Calculated properties

Calculations on a (103)-oriented surface of Nb₄NiGe in I422 (spin polarisation off) with r2SCAN yield a surface formation energy of 2.6 J m-2. With r2SCAN, we obtain for LaNiIn₄ in Cmcm a line resistivity at 8 nm linewidth and 300 K (square cross-section, r2SCAN with any spin-orbit coupling correction) of 36.2 micro-ohm cm, a Drude relaxation time at room temperature (r2SCAN, with any spin-orbit correction) of 12.4 fs, a phonon-limited resistivity at 77 K from the Ziman formula (r2SCAN, including any spin-orbit correction) of 4.72 micro-ohm cm, a bare plasma frequency from the r2SCAN functional, after any correction for spin-orbit effects of 4.12 eV, a temperature coefficient of the phonon-limited resistivity at room temperature (r2SCAN, with any spin-orbit correction) of 0.345 % per K and a ratio of the resistivity along the least conductive direction to that along the most conductive of 2.18. Calculations on a (010)-oriented surface of La₂NBr₂F in Ibam with r²SCAN+rVV10 yield a surface formation energy of 0.3 J m-2. With r2SCAN, we obtain for SrCa₃Hf₄O₁₂ in Pm a compression modulus of 169 GPa. Calculations on the (001) surface of ZrAgZn in I4mm with r2SCAN yield a surface formation energy of 1.1 J m-2. Calculations on the (331) surface of HfZr4O in C2/c with r2SCAN yield a WF of 3.1 eV. With r2SCAN, we obtain for YPt₂Si in Pnma a modulus of elasticity in shear of 55 GPa and a modulus of elasticity of 147 GPa. Calculations on LiSr₃TaO₆ in R3̄c with r2SCAN yield a compression modulus of 102 GPa. Calculations on PmN in Fm-3m with r2SCAN yield a crystal density of 7.94 g/cc and an energy relative to competing phases of -274 meV atom⁻¹. Calculations on B3 calcium telluride with r²SCAN, of the electrons alone, at long wavelengths yield an optical anisotropy Δn of 0.000 and a refr. index of 1.985. With Boltzmann equation in the hybrid HSE06, we obtain for Gd₃GaO₆ in Cmc2₁ (remark: without scattering by spins) a max-to-min anisotropy ratio of the phonon thermal conductivity at room temperature from HSE06 BTE calculations of 1.65, a lowest directional lattice thermal conductivity at room temperature from the Boltzmann transport equation with HSE06 of 3.16 W/m-K and a Tr(κ_ph)/3 at room temperature at the HSE06 level of 4.14 W/m-K. In the lab, it shows a thermal conductivity of 3.2 W/(m K) (polycrystal, 98% dense, 295 K, laser flash). Calculations on In₃GaTi₂O₁₀ in P2₁ with r²SCAN+U with the gap of HSE06, with independent particles yield a film extinction coefficient at 248 nm of 0.66 and a n_film(248 nm) of 3.02.